ordered WS0.5Se1.5 (C2/m); r²SCAN+D3(BJ); calculated lowest direct bandgap: 1.533 eV
Na2MgGeO4 (Pmm2); r²SCAN0; calculated lowest direct bandgap: 2.883 eV
SrBi2Se4, isolated sheet; HSE06+D3(BJ); calculated lowest direct bandgap: 2.190 eV
TiPtP2F2 (P3m1), at 1.5 GPa; DFT (PBE); calculated lowest direct bandgap: 1.012 eV
α-germanium monotelluride; r²SCAN+rVV10; calculated lowest direct bandgap: 0.718 eV
CsAgF2 (P4/mmm); HSE06@PBE; calculated lowest direct bandgap: 3.852 eV
NaYS2 (R-3m); hybrid DFT (HSE06); calculated lowest direct bandgap: 4.202 eV
ordered Ba0.5Sr0.5Hf0.5Ti0.5O3 (Pmmm), -2% uniaxial deformation along [001]; PBE0+D3(BJ); calculated lowest direct bandgap: 4.710 eV
Cs2LiBiBr6 (Fm-3m), +1% uniaxial strain along [111], other dimensions held; PBE0@PBE; calculated lowest direct bandgap: 4.819 eV
BaSr2Sn3O9 (P4/mmm); HSE06@PBE; calculated lowest direct bandgap: 3.579 eV
ordered Sn0.5Ge0.25Si0.25O2 (C2/m); HSE06@PBE; calculated lowest direct bandgap: 2.891 eV
Na2H2OTe (Pm); DFT (PBE); calculated lowest direct bandgap: 1.552 eV
fluorite CeO2 (Fm-3m), at 16 GPa; DFT (PBE); calculated lowest direct bandgap: 2.320 eV; vs expt.: CeO2 (cubic fluorite, Fm-3m) at ambient pressure: smallest direct gap = 3.27 eV (powder, UV-vis absorption)
ordered In0.25Ga0.75Se0.75S0.25 (P3m1); GW (G0W0@PBE); calculated lowest direct bandgap: 1.521 eV
In2AlGaO6 (Imm2); DFT (PBEsol); calculated lowest direct bandgap: 2.165 eV
ordered Sn0.5Ge0.5S (P4mm); HSE06@PBE; calculated lowest direct bandgap: 0.770 eV
ordered In0.5Ga0.5Se0.75Te0.25 (P3m1); PBE0@PBE; calculated lowest direct bandgap: 1.529 eV
rutile GeO2 (P42/mnm), +1.5% biaxial strain in the (001) plane; DFT (PBE); calculated lowest direct bandgap: 1.113 eV; vs expt.: unstrained GeO2 (rutile, P42/mnm): band gap = 4.68 eV (10 K, optical absorption)
Hf3SiO8 (P-4m2); HSE06@PBE; calculated lowest direct bandgap: 3.465 eV
WMo3S3Se5 (P3m1), -1.2% biaxial strain in the (0001) plane; DFT (PBEsol); calculated lowest direct bandgap: 1.281 eV
Al3PAsSb (P3m1), ε_biax = -1.5% in the (0001) plane; HSE06@PBE; calculated lowest direct bandgap: 1.393 eV
cadmium metastannate (R32), +2.25% uniaxial deformation along [1-100]; HSE06@PBE; calculated lowest direct bandgap: 2.069 eV; vs expt.: unstrained CdSnO3 (Pnma): optical gap = 3.0 eV (at an unstated temperature)
ordered Ge0.3Si0.7 (Cm); DFT (PBE); calculated lowest direct bandgap: 0.863 eV
KLaZr2O6 (Pmm2); HSE06@PBE; calculated lowest direct bandgap: 5.643 eV